Simulation summary

Q: What does DFT-PBEsol give for Cd1 Se2 Si1 (space group P-6m2) (-3% [0001] uniaxial strain, lateral dimensions fixed) (remark: doubtful)?
A: The near-Fermi-level density of states (DOS, window half-width ≈ 0.2 eV) is 0.262 states/eV per atom.

Q: What does DFT-PBEsol give for Cu2Cd (space group P63/mmc)?
A: The V/N is 14.1 Å³/atom.

Task: estimate the PBE+D3(BJ) result for fluorite-type LaH2 (ε_[001] = +1.5%, uniaxial).
Answer: V/N 14.7 Å³/atom
Experimentally, unstrained LaH2 (Fm-3m) has a volume of 15.09 Å³/atom (diffraction).

Q: What does DFT (LDA) give for ilmenite-type MgGeO3 (space group R-3)?
A: The lowest optical-branch frequency at the BZ center (negative for an imaginary mode) is 205.7 1/cm, the ε∞ (isotropic average) is 3.556, the directionally averaged long-wavelength refractive index is 1.886 and the signed birefringence (nε − nω) is -0.088.
Experimentally, MgGeO3 (phase not stated) has a refractive index of 1.755 (at 589 nm, middle principal value).

Task: estimate the PBE0@PBE result for CuPt-ordered Ga0.5Al0.5As (space group R3m) (+3.6% [0001] uniaxial strain, lateral dimensions fixed).
Answer: theoretical direct band gap 1.963 eV

Q: What does PBE+D3(BJ) give for orthorhombic SiS2 (space group Ibam) (-1.5% uniaxial strain along [010])?
A: The longest Si bond length in the first coordination shell is 2.140 angstrom and the mean lateral strain ε_lat is 0.593 %.

Q: What does DFT-PBEsol give for an ultrathin sheet of ordered GaSe0.25S0.75 (uniaxial ΔL/L0 = +0.8% along the in-plane direction orthogonal to a shortest lattice vector)?
A: The theoretical band-gap energy is 2.29 eV.

Q: What does GW (G0W0@PBE) give for rock-salt AlN ((111) plane strained biaxially by +0.8%)?
A: The theoretical direct band gap is 6.966 eV.
Measurements on AlN (F-43m) find a smallest direct gap of 5.93 eV (film, spectroscopic ellipsometry).

Task: estimate the RPBE result for S (space group P3121) (remark: doubtful: it relaxed to a cell whose proportions differ from the given one's by over 8%).
Answer: G_VRH 4.85 GPa, VRH-averaged elastic modulus E 12.30 GPa, stiffness matrix element C11 6.60 GPa, stiffness matrix element C12 2.66 GPa and stiffness matrix element C13 2.82 GPa
In experiments on S (Fddd), the Young's modulus is 19.5 GPa. In experiments on S (orthorhombic, Fddd), the shear modulus is 5.3 GPa (single crystal, 298 K, isotropic aggregate value).

Task: estimate the DFT-PBE result for Cd3HgZn2Se6 (space group Cm) (on the lattice of Cd3HgZn2S6).
Answer: theoretical direct band gap 0.575 eV

Q: What does r2SCAN+SOC give for Cd1 Pb1 Se1 Te1 (space group R3m) (remark: doubtful: it includes the strain energy of another functional's geometry)?
A: The enthalpy of formation is -0.51 eV per atom.

Q: What does rev-vdW-DF2 give for Hf2ZrS3Se3 (space group P3m1) (+1.5% biaxial strain in the (0001) plane)?
A: The conduction-band effective mass is 0.49 mₑ.

Q: What does DFT-PBE give for CLYC (Cs2LiYCl6)?
A: The lattice parameter a is 10.61 angstrom, the calculated density is 3.192 g/cm3, the nearest-neighbor distance averaged over all atoms is 2.869 angstrom, the d_min(Li–first shell) is 2.660 angstrom and the longest Li bond length in the first coordination shell is 2.660 angstrom.
In experiments on Cs2LiYCl6 (Fm-3m), a = 10.486 Å (diffraction) and the density is 3.31 g/cm³.

Task: estimate the SevenNet-l3i5 (machine-learned potential) result for Ba1 Nb1 O3 (space group P63/mmc).
Answer: stiffness matrix element C44 38.57 GPa

Q: What does DFT (LDA) give for Ag?
A: The incompressibility is 139 GPa.
When Ag (Fm-3m) is measured, the bulk modulus is 100.7 GPa (298 K, isothermal).

Task: estimate the PBE+D3(BJ) result for Al1 B5 N3 P3 (space group Cm) ((001) plane strained biaxially by -0.8%).
Answer: V/N 11.7 Å³/atom

Q: What does DFT-PBEsol give for ordered Mg0.25Zn0.75S (space group P3m1)?
A: The lattice parameter a is 3.833 angstrom, the length of lattice vector c is 12.58 angstrom, the calculated density is 3.617 g/cm3 and the nearest-neighbor distance averaged over all atoms is 2.332 angstrom.

Q: What does DFT-PBE give for Cd3 Pb1 Se2 Te2 (space group Pm) ((010) plane strained biaxially by -1.6%)?
A: The lattice parameter a is 7.704 angstrom, the b is 4.674 angstrom, the length of lattice vector c is 15.53 angstrom, the calculated density is 5.726 g/cm3, the nearest-neighbor distance averaged over all atoms is 2.759 angstrom and the d_min(Te–first shell) is 2.801 angstrom.

Task: estimate the DFT (LDA) result for As2 Cd1 O6 (space group P-31m) ((0001) plane strained biaxially by -0.75%).
Answer: V/N 10.9 Å³/atom
When unstrained As2 Cd1 O6 (P-31m) is measured, the volume is 10.91 Å³/atom (293 K, diffraction).

Q: What does DFT-PBE give for Nb1 W6 (space group C2/m) ((001) plane strained biaxially by +3%)?
A: The longest Nb bond length in the first coordination shell is 2.864 angstrom and the perpendicular strain ε⊥ along the (001) normal is -2.260 %.

Q: What does RPBE give for In2Al3P3As2 (space group R3m) (+2.4% biaxial strain in the (0001) plane)?
A: The strain energy is 12.11 meV/atom and the mean in-plane normal stress in the tension-positive convention is 3.106 GPa.

Q: What does DFT-PBE give for Al1 Ir1 Ru1 Ti1 (space group P4mm) (ε_[001] = -1.5%, uniaxial)?
A: The lowest optical-branch frequency at the BZ center (negative for an imaginary mode) is 140.5 1/cm.

Q: What does SevenNet-l3i5 (machine-learned potential) give for Mo1 S8 Zr1 (space group P422) (remark: without LO-TO splitting)?
A: The highest Γ-point phonon frequency is 323 1/cm.

Task: estimate the DFT-PBEsol result for C1 Fe1 O2 Sr1 (space group P4/mmm) (ε_[001] = -1.5%, uniaxial).
Answer: V/N 11.4 Å³/atom

Q: What does DFT-r2SCAN give for ordered Sn0.5Ge2.5N4 (space group R-3m) (at p = 2 GPa)?
A: The theoretical direct band gap is 2.123 eV.

Q: What does GFN1-xTB (tight binding) give for As1 Ga1 ((110) plane strained biaxially by -2%) (remark: without LO-TO splitting)?
A: The highest Γ-point phonon frequency is 230 1/cm.
In experiments on unstrained As1 Ga1 (F-43m), the highest zone-centre phonon is 269 cm⁻¹ (far-infrared ellipsometry).

Q: What does DFT (LDA) give for Ge2 Mg1 O5 Zr1 (space group P3m1) ((0001) plane strained biaxially by -0.75%)?
A: The hole effective mass (harmonic mean over directions) is 4.064 mₑ.

Q: What does PET-OMAD-S (machine-learned potential) give for rock-salt LiH (ε_[111] = +1.6%, uniaxial)?
A: The strain energy is 0.607 meV/atom and the uniaxial tensile stress (negative in compression) is 1.675 GPa.

Task: estimate the DFT-HSE06 result for an ultrathin sheet of Se2 Ti1 (cell parameters taken from SnSe2).
Answer: theoretical direct band gap 1.073 eV

Q: What does DFT-PBEsol give for Si9C (space group Cm) (on the lattice of Ge9C)?
A: The nearest-neighbor distance averaged over all atoms is 2.262 angstrom and the average first-shell bond length around the Si site is 2.387 angstrom.

Task: estimate the MACE-MPA-0+D3(BJ) (machine-learned potential) result for Sn4GeSe10 (space group P-3m1).
Answer: G_VRH 15.13 GPa, VRH-averaged elastic modulus E 38.23 GPa, stiffness matrix element C11 89.65 GPa, stiffness matrix element C12 30.28 GPa, stiffness matrix element C13 10.55 GPa and stiffness matrix element C33 22.40 GPa

Q: What does DFT-PBEsol give for Ge2 In1 Sc1 Te5 (space group P3m1)?
A: The theoretical band-gap energy is 0.00 eV.